DFT (PBE) run on L12 MnNi₃, (111) surface plane, 8.2 Å thick finished: vacuum work function = 4.76 eV
DFT (PBE) run on rhombohedral CaCN₂ (No. 166) finished: atomic volume = 14.8 Å^3/atom; vs lab value: volume = 14.54 Å³/atom (diffraction)